First-principles data

CaO4Zn3 in Amm2, No. 38, (010) surface, 11.8 Å thin film | PBEsol+D3(BJ) | electron affinity (EA): 4.01 eV
Ag3CuNi2Sn2 in Amm2, neutral Cu vacancy, 32-atom cell | GGA-PBEsol | electronic DOS in a window of about ±0.4 eV centered on the Fermi energy: 0.507 states/eV per atom
NaCl-type MgSe, neutral Mg vacancy, 54-atom supercell | r2SCAN meta-GGA | mean radial shift ⟨Δr⟩ of the defect's first neighbours (negative if inward): 0.068 Å | greatest distance moved by any host atom: 0.068 Å
Ti2Ni2PtSi in P21/m | PET-OMat-S (machine-learned potential) | enthalpy of formation: -0.69 eV/atom
ordered Cd0.2Hg0.8S in R3m, No. 160 | GGA-PBEsol | V/N: 25.2 Å3/atom
WC-type NW, (11-20) surface, 10.0 Å thin film | vdW-DF-C09 (remark: doubtful: it includes the strain energy of another functional's geometry) | specific surface energy: 2.50 J m⁻²
MnNaO2 in P2/c, No. 13, neutral Mn vacancy, 32-atom supercell | vdW-DF2 | net magnetic moment of the simulation cell (spin only): 1 μB | maximum spin magnetic moment on a single atom: 3.432 μB
AsBrCr in R3m, No. 160 | MS2 (remark: doubtful: it includes the strain energy of another functional's geometry) | enthalpy of formation: -0.22 eV/atom
Ba-122 (As2BaFe2) | GGA-PBE | electronic DOS in a window of about ±0.2 eV centered on the Fermi energy: 0.619 states/eV per atom
C2TaV in R-3m, No. 166, Nb on the Ta site, 1 in every 7 substituted | GGA-PBE | unit-cell edge length a: 3.078 Å | cell parameter along the c axis: 14.89 Å | ⟨d_NN⟩ (dopant site, 6-fold coordination): 2.212 Å | change in cell volume per atom: -0.031 %
Cd2HgSeTe2 in P3m1, neutral Se vacancy, 24-atom cell, from the pure elements | GGA-PBEsol | formation energy: 2.59 eV
AsGa3Sb2 in Imm2, No. 44, neutral H at an interstitial site, 30-atom simulation cell, with respect to the elemental phases | SevenNet-l3i5 (machine-learned potential) | formation energy: 0.70 eV
ordered Hf0.5Ti0.5C in P4/mmm, No. 123 | GGA-PBEsol | V/N: 11.2 Å3/atom
AgCuIn4 in I422, No. 97 | GGA-PBEsol | enthalpy of formation: -0.02 eV/atom
O3SnZn in R32, No. 155, neutral Sn vacancy, 40-atom simulation cell, with respect to the elemental phases | DFT-LDA (remark: doubtful: it includes the strain energy of another functional's geometry) | formation energy: 10.00 eV
rutile F2Ni, Fe on the Ni site, 1 in every 8 substituted | GGA-PBEsol (remark: doubtful: the moment doesn't fit the electron count, so bands are partly filled on this k-mesh) | net magnetic moment of the simulation cell (spin only): 2.145 μB | maximum spin magnetic moment on a single atom: 3.695 μB
ordered SnS1.5Se0.5 in Cm, No. 8, 2D form, 2 monolayers | r2SCAN+D3(BJ) | electron effective mass m*: 0.36 m0
BiInSb4Te9 in Cm, No. 8, 2D form, 1 monolayer | PBE+D3(BJ) | cleavage energy E_cl: 0.46 J m⁻²
IrPtGe2 in Pmn21 | GGA-PBEsol | electronic DOS in a window of about ±0.2 eV centered on the Fermi energy: 0.154 states/eV per atom
C3NTi4 in R-3m, No. 166, neutral N vacancy, 32-atom simulation cell, with respect to the elemental phases | GGA-PBE | formation energy: 2.65 eV
Ga3Al2P4As in Imm2, (100) surface, 5.9 Å film | HSE06@PBE | ionization energy: 5.92 eV
ordered In0.25Ga0.75N in Cm, No. 8 | r2SCAN meta-GGA | calculated electronic band gap: 1.34 eV; vs measured: In0.25Ga0.75N (alloy, wurtzite, P63mc): band gap 2.71 eV (film, spectroscopic ellipsometry)
Cs2F6Si in Fm-3m, No. 225, neutral F vacancy, 36-atom supercell | r2SCAN meta-GGA | net magnetic moment of the simulation cell (spin only): 0.999 μB | maximum spin magnetic moment on a single atom: 0.207 μB
CoCuSi2 in Pmc21, (010) surface, 11.3 Å film | AM05 (remark: doubtful: it includes the strain energy of another functional's geometry) | specific surface energy: 2.01 J m⁻²